DFT results

Compound, Space group, System, Functional, Remark, Result, experimental value
In3GaSe4, P3m1, -, PET-OMat-S+D3(BJ) (machine-learned potential), -, energy of formation -0.5 eV/atom, -
K2AuCoO4, Amm2, "(010) surface, 11.1 Å film", HSE06, -, mean distance to the nearest neighbour 2.044 Å; distance between the film's outermost nuclei 8.761 Å; shortest distance between two atoms 1.818 Å, -
ZnSnPSb, Cc, -, PBEsol, -, shear modulus (Hill average) 31.22 GPa; Young's modulus (Hill average) 79.41 GPa; Poisson's ratio (Hill average) 0.272; longitudinal speed of sound in a polycrystal 4.327 km/s; transverse speed of sound in a polycrystal 2.422 km/s; elastic Debye temperature 270.0 K, -
LaAu2ZnAl, -, "slab cut parallel to the (100) plane, about 8 Å thick, with Ga for the outermost Al", HSE06, -, work function 3.7 eV, -
MgZrTa2O8, P2, "P on the O site (PO) (site 2 of 4), 1 in 16", LAK, -, net spin moment of the cell 1 μB; largest spin moment on one atom 0.311 μB, -
KCrSeTe, R3m, -, PBEsol, -, hole mass (harmonic mean over directions) 0.281 m_e; shear modulus (Hill average) 24.62 GPa; Young's modulus (Hill average) 61.88 GPa; elastic constant C11 84.65 GPa; elastic constant C12 22.90 GPa; elastic constant C13 25.09 GPa, -
SrAg3Ga2, C2/m, "(110) surface, 12.4 Å film", r2SCAN, -, density of states within about 0.2 eV of the Fermi level 0.476 states/eV per atom, -
Sr2CaGa2P4, P1, -, SCAN+rVV10, doubtful: it includes the strain energy of another functional's geometry, energy of mixing from Sr3Ga2P4 and Ca3Ga2P4 in the C2/c structure 1.108 meV/atom, -
Rb3LuF6, C2/m, "(010) surface, 13.1 Å film", rev-vdW-DF2, -, electron affinity 2.2 eV, -
BaAgZn2, R3m, "(11-20) surface, 4.5 Å film", r2SCAN+SOC, -, density of states within about 0.2 eV of the Fermi level 0.897 states/eV per atom, -
UIrSi3, I4mm, -, PBEsol, -, lattice constant a 4.122 Å; lattice constant c 9.694 Å, "a = 4.172, c = 9.96 Å (tetragonal BaNiSn3-type, powder X-ray diffraction)"
TiTaO4, P21/c, "(001) surface, 10.1 Å film", HSE06, doubtful: it includes the strain energy of another functional's geometry, surface energy 1.3 J/m2, -
AgCu2Cl4, P-42m, -, r2SCAN, -, lattice constant a 5.195 Å; lattice constant c 6.064 Å, -
Zr5N5O2, C2/m, "neutral O vacancy, 36-atom cell, from the pure elements", SevenNet-0 (machine-learned potential), -, defect formation energy 5.5 eV, -
La2Cu2P3, P-1, "Sb on the P site (SbP) (8-fold site), 1 in 12", HSE06, doubtful: it includes the strain energy of another functional's geometry, substitution energy 0.9 eV, -
Zr3VIn2C2, P3m1, "(11-20) surface, 8.1 Å film", HSE06, -, density of states within about 0.2 eV of the Fermi level 0.409 states/eV per atom, -
FeCuO3, R-3, "neutral O monovacancy (VO), 40-atom cell", r2SCAN+rVV10, not the ground state, net spin moment of the cell 26 μB; largest spin moment on one atom 2.945 μB, -
HfZrPd4In2, P-6m2, "(11-20) surface, 11.2 Å film", HSE06, doubtful: it includes the strain energy of another functional's geometry, surface energy 1.5 J/m2, -
LuScS2Br2, -, 2D sheet, HSE06, doubtful, ionization energy 7.5 eV, -
wolframite-type ScNbO4, -, -, HSE06, -, calculated widest gap near the Fermi level 5.204 eV; calculated gap between filled and empty levels 5.204 eV, "band gap = 4.8 eV (monoclinic wolframite-type, powder, UV-vis diffuse reflectance)"
CdHg6SeTe2S4, Cm, -, PBEsol, -, shear modulus (Hill average) 14.16 GPa; Young's modulus (Hill average) 38.84 GPa; highest zone-centre vibration of the computed cell 270.4 cm⁻¹; energy of mixing from CdHg6SeTe6 and CdHg6SeS6 in the Imm2 structure 12.74 meV/atom; Poisson's ratio (Hill average) 0.372; longitudinal speed of sound in a polycrystal 3.039 km/s, -
Cs2SnHg2Te4, C2/m, -, sX-LDA, -, calculated band gap 0.6 eV, -
ReI3, P21/m, "Mn on the Re site (MnRe) (7-fold site), 1 in 6", r2SCAN+rVV10, -, net spin moment of the cell 0.000 μB; largest spin moment on one atom 2.920 μB, -
Heusler MnCo2Si, Fm-3m, "Be substituting for Co, 1 in 16", HSE06, doubtful: it includes the strain energy of another functional's geometry, substitution energy 0.5 eV, -
Ca4HfNb3N8, R-3m, "neutral Nb vacancy, 32-atom cell, from the pure elements", PBEsol, doubtful: this method may have relaxed the cell to another structure than the given one, defect formation energy 6.6 eV, -
YPdGe2, C2/m, "Ni on the Pd site (NiPd), 1 in 8", MACE-MPA-0 (machine-learned potential), -, substitution energy 0.2 eV, -
La5Pb3S, P63/mcm, "Sb substituting for Pb, 1 in 12", HSE06, -, substitution energy -1.1 eV, -
CoNiCu4, P3m1, -, HSE06, -, calculated band gap 0.0 eV, -
PdNi3, C2/m, "(010) surface, 5.2 Å film", HSE06, doubtful: it includes the strain energy of another functional's geometry, surface energy 1.7 J/m2, -
CuGa4Al, I4/mcm, "neutral Al monovacancy (VAl), 24-atom cell", r2SCAN, -, mean outward shift of the defect site's first shell of neighbours -0.101 Å; largest shift of a host atom 0.141 Å, -
Ca2PdZn3Al4, P-4m2, "neutral Zn-on-Al antisite defect (ZnAl) (site 3 of 3), 30-atom cell", r2SCAN, -, mean outward shift of the defect site's first shell of neighbours -0.019 Å; largest shift of a host atom 0.086 Å, -
MoFeRhNi, I-4m2, "(100) surface, 5.5 Å film", r2SCAN, -, density of states within about 0.2 eV of the Fermi level 0.878 states/eV per atom; spin polarisation near the Fermi level -14.32 %; largest spin moment on one atom 3.185 μB, -